Calculations on AlTa$_2$C MAX phase with PBE+D3 (remark: the same as without the splitting, since it is a metal in PBE+D3) yield a maximum Gamma-point phonon wavenumber with the LO-TO correction of 677 1/cm. When Li2Se (Fm-3m) is measured, the formation enthalpy is -442.3 kJ/mol (calorimetry). Calculations on antifluorite Li$_2$Se [Fm$\bar{3}$m, cubic] with optB88-vdW yield a ΔE$_f$ of -1.4 eV atom⁻¹. When ZnSb (Pbca) is measured, a = 6.218, b = 7.741, c = 8.115 Å (diffraction, on the paper's own axes). Calculations on CdSb-type ZnSb with PBE yield a unit-cell edge length a of 6.279 angstrom, a unit-cell parameter b of 7.822 angstrom and a unit cell dimension c of 8.222 angstrom. Calculations on Ga$_2$ZnO$_4$ spinel with r²SCANh yield a c$_{33}$ of 281 GPa, a c$_{44}$ of 123 GPa and a c$_{66}$ of 123 GPa. Calculations on Fe$_2$CdO$_4$ spinel ferrite with r²SCAN+D3 (remark: in its own antiferromagnetic order) yield a net magnetization of 0.0 μB/atom. Calculations on Bi$_{12}$GeO$_{20}$ [I23, cubic] (single point on the r2SCAN geometry) with HSE06 (remark: on the structure from r²SCAN) yield a high-frequency dielectric constant ε$_∞$ of 5.36. Calculations on stolzite (WPbO$_4$) with r2SCAN yield a c$_{33}$ of 99.2 GPa, a c$_{44}$ of 25.6 GPa and a c$_{66}$ of 40.8 GPa. Experimentally, Cr2HgSe4 (Fd-3m) has a band gap of 0.44 eV (spinel, 78 K, optical measurements). With HSE06+D3, we obtain for spinel Cr$_2$HgSe$_4$ (remark: D3 may have made this false) a calculated bandgap energy of 0.4 eV. Experimentally, PtSb2 (Pa-3) has a Debye temperature of 325 K (single crystal, 300 K, calorimetric, approximate, heat capacity). With SCAN, we obtain for pyrite-type PtSb$_2$ a longitudinal sound speed of 4.54 km/s, a transverse sound velocity of 2.61 km/s and a θ$_D$ of 304 K. Experimentally, CdS (P63mc) has a bulk modulus of 59 GPa (hexagonal, 293 K, polycrystal average from single-crystal data). Calculations on wurtzite CdS with LDA yield a bulk modulus B of 68 GPa. Calculations on monoclinic TaInO$_4$ with LAK yield a G$_{iso}$ of 76.9 GPa, an isotropic modulus of elasticity E of 203 GPa, a Poisson's ratio of a randomly oriented polycrystal of 0.319, a c$_{11}$ of 272 GPa, a c$_{12}$ of 148 GPa and a c$_{13}$ of 152 GPa. With PBE0, we obtain for ZnCaOS [P6$_3$mc, hexagonal] an average volume per atom of 17 Å³/atom.